Computed values

K2CuOsO6 in I4/mmm was studied in r2SCAN meta-GGA, where its average volume per atom equals 12.7 A^3/atom.
Within r2SCAN meta-GGA, MgBe2F6 in I-42m is found to have an average volume per atom of 21.0 A^3/atom.
Within r2SCAN meta-GGA, NaMnFeOsO6 in R3 is found to have an average volume per atom of 10.5 A^3/atom.
Within DFT (PBE), BaSn3 in P63/mmc is found to have an average volume per atom of 32.4 A^3/atom. In the lab, it shows a volume of 30.93 Å³/atom (120 K, diffraction).